Calculated properties

PbSr<sub>3</sub>I<sub>4</sub>F<sub>4</sub> [P4mm] by HSE06+D3 => volume per atom 25.2 Å³ per atom
HfCr<sub>3</sub>MgN<sub>5</sub> [P-1] by r2SCAN => volume per atom 9.7 Å³ per atom
Ba<sub>3</sub>B<sub>2</sub>O<sub>6</sub> [Cmc2<sub>1</sub>] by r2SCAN => density ρ 4.45 g cm⁻³, energy relative to competing phases 114 meV per atom, cohesive energy of the solid 6.14 eV/atom
Co<sub>3</sub>Fe<sub>3</sub>Si<sub>2</sub> [Pn-3m] by r2SCAN => maximum atomic magnetic moment μ<sub>max</sub> 2.94 Bohr magnetons, μ_0M_s 1.48 T, magnitude of the spin polarization at the Fermi level 97 %, energetic preference for ferromagnetism over the lowest-lying alternative ordering 148 meV per magnetic atom; vs lab value: Fe1.5Co1.5Si (alloy, Fm-3m): saturation moment per atom 1.405 μB (1.8 K, SQUID magnetometry)
Pu<sub>2</sub>La<sub>3</sub>Sb<sub>3</sub> [P6<sub>3</sub>/mcm] by PBE => magnetization M 1.75 Bohr magnetons per atom
AlCs<sub>2</sub>F<sub>7</sub> [Cmmm] by r2SCAN => calculated direct gap E<sub>g</sub>^dir 2.51 eV
Ba<sub>2</sub>PbB<sub>2</sub>O<sub>6</sub> [C2/m] by AFQMC on cohesion (with the RPA's size correction) => atomisation energy per atom calculated with AFQMC 5.92 eV/atom, ratio of the correlation contribution to the total cohesive energy 33 %
CaVHO2 [I4/mcm] by r2SCAN linear response => width of the magnon spectrum calculated by linear response 223 meV, linear-response Curie–Weiss temperature Θ<sub>CW</sub> -698 K, spin-wave velocity (linear response) 87.0 km/s
Sc<sub>4</sub>K<sub>3</sub>S<sub>8</sub> [R-3m] by r2SCAN => density ρ 2.53 g cm⁻³, energy relative to competing phases 54 meV per atom, cohesive energy of the solid 4.76 eV/atom, electronic DOS g(E<sub>F</sub>) 0.37 per eV per atom
Ga<sub>2</sub>Rh<sub>5</sub>As [Pbam] by r2SCAN => volume per atom 13.9 Å³ per atom
HfNa<sub>2</sub>Cs<sub>2</sub>Te<sub>4</sub> [C222] by DD-r2SCANH with spin-orbit coupling => smallest vertical gap relative to the band gap E<sub>g</sub>, both from DD-r2SCANH 0.12 eV
Mg<sub>2</sub>SrSi<sub>2</sub> [I4/mmm] by r2SCAN => volume per atom 22.6 Å³ per atom
AuAgBr<sub>4</sub> [C2/c] by r2SCAN+rVV10 => magnetization M 0.00 Bohr magnetons per atom
Ga<sub>3</sub>Na<sub>2</sub>H<sub>11</sub> [Pm] by r2SCAN => density ρ 1.99 g cm⁻³, energy relative to competing phases 39 meV per atom, cohesive energy of the solid 2.36 eV/atom
Mo<sub>2</sub>NbTe<sub>5</sub>I [R3m], gap: HSE06, wavelength: 589, thickness: 500 by r2SCAN+rVV10 with independent particles and HSE06's gap, at long wavelengths => long-wavelength refractive index (IPA) 3.84, Δn(ω→0) in the IPA 0.801
BeP2O6 [C2/c] by r2SCAN+rVV10 => calculated band gap 6.69 eV